Calculations on CsZr8W60Bi8 [P4/mmm] with r²SCAN+rVV10 yield a density of 15.09 g/cm³, an energy above competing phases of 77 meV/atom, a cohesive energy of 7.48 eV/atom and a states at Fermi level of 0.36 per eV per atom.
With r2SCAN, we obtain for the thulium aluminum boride TmAl26B54 [No. 191] an energy of formation of -0.06 eV per atom.
With r2SCAN, we obtain for the sodium thallium telluride NaTl9Te6 [No. 87] an energy of formation of -0.41 eV per atom.
With HSE06, we obtain for KSiAsTe [P21/c] a calculated least direct gap of 2.47 eV and a calculated band gap with spin-orbit coupling of 2.12 eV.
With r2SCAN, we obtain for Ba1 Hf1 K1 O6 W1 [No. 216] a volume of 13.4 Å³ per atom.
Calculations on a neutral O vacancy in K2TaWO6 [Fm-3m] with r2SCAN yield a change of the net moment by a vacancy of 1.19 μB.
Calculations on the (106) surface of ZnAlSiN3 [I-42d] with r²SCAN+rVV10 yield a surface energy of 2.71 J/m².
With r²SCAN+rVV10, we obtain for Ta3SeI4Br3 [P63mc] a volume of 28.9 Å³ per atom.
Calculations on tantalum ditelluride [No. 15] with r²SCAN+D4 yield a net moment of 0.00 μB per atom.
With r²SCAN+rVV10, we obtain for Cs3Li2SiSe2 [P-42m] a volume of 31.2 Å³ per atom.
Calculations on B1 Nb1 Ni2 O6 [No. 62] with r²SCAN+U yield a calculated least direct gap of 3.34 eV.
With r2SCAN, we obtain for intermetallic CuBe3 [No. 194] a volume of 8.8 Å³ per atom.
In the lab, O6 Sb2 W1 (P-1) shows a volume of 14.04 Å³/atom (295 K, diffraction). With r²SCANh, we obtain for O6 Sb2 W1 [No. 1] a volume of 14.2 Å³ per atom.
Calculations on intermetallic Ni6IrCu [No. 187] with r2SCAN yield a shear modulus of 86 GPa and a Young's modulus of 229 GPa.
With r2SCAN, we obtain for V(Sn)^0 in sodium tin iodide NaSn2I5 [No. 63] (Sn-rich) a defect formation energy of 1.60 eV.
Calculations on the lithium europium arsenide LiEuAs [No. 62] with r2SCAN yield a density of 5.91 g/cm³, an energy above competing phases of -49 meV/atom, a cohesive energy of 3.42 eV/atom and a states at Fermi level of 0.13 per eV per atom.